At the DFT-r2SCAN level, the (110) surface of zinc-blende CdTe (F-43m) (11.4 Å film) shows an IP of 5.44 eV. When it is measured, the ionisation energy is 5.8 eV ((110) face).

At the DFT-PBEsol level, the (110) facet of cubic Cs2SiF6 (cesium hexafluorosilicate) (Fm-3m, cubic) (6.3 Å thick) shows an IP of 7.85 eV.

At the DFT-PBEsol level, the (11-20) facet of rhombohedral Li2NbBiO6 (R-3, rhombohedral) (7.8 Å thick) shows an IP of 7.04 eV.

According to vdW-DF-cx, a sheet of In2SeS (P-3m1) (3 layers) (remark: doubtful) has an IP of 5.97 eV.

At the HSE06@PBE level, the (100) facet of monoclinic Ge2Si3 (C2/m, monoclinic) (17.1-Å-thick slab passivated with hydrogen) shows an IP of 4.88 eV.

At the DFT-r2SCAN level, the (11-20) surface of InAlPAs (R3m) (10.2 Å film) shows an IP of 5.46 eV.

At the HSE06@PBE level, the (11-20) facet of hexagonal MgZnO2 (P-6m2, hexagonal) (5.2 Å thick) shows an IP of 6.19 eV.

At the PBE0@PBE level, a 2D slab of β-gallium selenide (P63/mmc, hexagonal) (thickness of 2 layers) shows an IP of 6.20 eV. In experiments on GaSe (phase not stated), the ionisation energy is 5.4 eV.

According to DFT-HSE06, a slab model of the (11-20) surface of MgZnSe2 (approximately 8 Å thick, {110} in cubic notation) has an IP of 6.62 eV.

According to DFT-r2SCAN, the (001) surface of GaNbO4 (C2/m) (12.6 Å film) has an IP of 7.21 eV.

At the DFT-PBEsol level, the (110) facet of tetragonal InAlN2 (I-42d, tetragonal) (6.7 Å thick) shows an IP of 5.30 eV.

At the HSE06+D3(BJ) level, the (100) facet of tetragonal KCdSb (P4/nmm, tetragonal) (11.9 Å thick) shows an IP of 3.66 eV.

According to DFT-PBEsol, a slab model of the (110) surface of BP (boron phosphide) (around 10 Å in thickness) has an IP of 5.56 eV.

At the PBE+D3(BJ) level, a 2D slab of rhombohedral Sb2STe2 (R3m, rhombohedral) (thickness of 2 layers) (remark: doubtful) shows an IP of 4.21 eV.

According to HSE06@PBE, the (010) facet of monoclinic Ga3Al2P4As (Cm, monoclinic) (7.8 Å thick) has an IP of 5.89 eV.

According to DFT-PBEsol, the (010) facet of orthorhombic InGa2PSb2 (Imm2, orthorhombic) (4.3 Å thick) has an IP of 4.50 eV.